| Compound | Symmetry | System | Theory | Result | observed |
|---|---|---|---|---|---|
| rhombohedral Zr₃CN | R3c, #161 | biaxial ε∥ = +2.4%, (0001) plane | DFT-LDA | near-Fermi-level density of states (DOS, window half-width ≈ 0.2 eV) 0.774 states/eV per atom; strain energy per atom 20.34 meV atom⁻¹; half-trace of the in-plane stress tensor (compression negative) 9.213 GPa | - |
| Co3Fe | Pm-3m | - | DFT-LDA | near-Fermi-level density of states (DOS, window half-width ≈ 0.2 eV) 1.645 states/eV per atom; spin polarisation in the vicinity of the Fermi level -2.63 %; maximum atom-resolved spin moment 2.113 μ_B | - |
| hexagonal TaSiC₂ | P6₃mc, #186 | - | PW91 | near-Fermi-level density of states (DOS, window half-width ≈ 0.2 eV) 0.372 states/eV per atom | - |
| W | Im-3m | - | DFT (PBE) | near-Fermi-level density of states (DOS, window half-width ≈ 0.2 eV) 0.448 states/eV per atom; avg. Fermi velocity vF 8.329 10⁵ m/s | - |
| rhombohedral MoReS₄ | R3m, #160 | under 3 GPa pressure | rev-vdW-DF2 | near-Fermi-level density of states (DOS, window half-width ≈ 0.2 eV) 0.619 states/eV per atom | - |
| rhombohedral Fe₃SnSi | R3m, #160 | - | DFT (PBE) | near-Fermi-level density of states (DOS, window half-width ≈ 0.2 eV) 0.672 states/eV per atom; spin polarisation in the vicinity of the Fermi level -9.66 %; maximum atom-resolved spin moment 1.978 μ_B | - |
| hexagonal ordered Ba₀.₅Sr₀.₅ZrTe₃ | P-6m2, #187 | - | PBE+rVV10L | near-Fermi-level density of states (DOS, window half-width ≈ 0.2 eV) 0.422 states/eV per atom | - |
| Cr2CoGa | Fm-3m | - | r2SCAN meta-GGA | near-Fermi-level density of states (DOS, window half-width ≈ 0.2 eV) 1.084 states/eV per atom; avg. Fermi velocity vF 2.354 10⁵ m/s; spin polarisation in the vicinity of the Fermi level 60.32 %; maximum atom-resolved spin moment 2.814 μ_B | - |
| cubic InS (indium monosulfide) | Fm-3m, #225 | - | DFT (PBE) | near-Fermi-level density of states (DOS, window half-width ≈ 0.2 eV) 0.510 states/eV per atom; avg. Fermi velocity vF 7.499 10⁵ m/s; energy difference ΔE with respect to the Pnnm phase 109.2 meV atom⁻¹ | - |
| TiWS2Se2 | P-6m2 | - | GFN1-xTB (tight binding) | near-Fermi-level density of states (DOS, window half-width ≈ 0.2 eV) 0.567 states/eV per atom; isotropic shear modulus μ (Hill approximation) 20.88 GPa; E_Hill 55.96 GPa; C11 155.6 GPa; C12 36.70 GPa; C13 15.82 GPa | - |
| alpha-cobalt | - | under biaxial strain of -4.5% in the (0001) plane, other dimensions fixed | r2SCAN meta-GGA | near-Fermi-level density of states (DOS, window half-width ≈ 0.2 eV) 0.744 states/eV per atom; avg. Fermi velocity vF 3.926 10⁵ m/s; spin polarisation in the vicinity of the Fermi level -69.91 %; maximum atom-resolved spin moment 1.891 μ_B | unstrained Co (P63/mmc): ordered moment 1.71 μB (powder, for Co) |
| cubic Hg₂CuSn | Fm-3m, #225 | using the Rh₂CuSn cell parameters | r2SCAN meta-GGA | near-Fermi-level density of states (DOS, window half-width ≈ 0.2 eV) 0.417 states/eV per atom; avg. Fermi velocity vF 11.35 10⁵ m/s | - |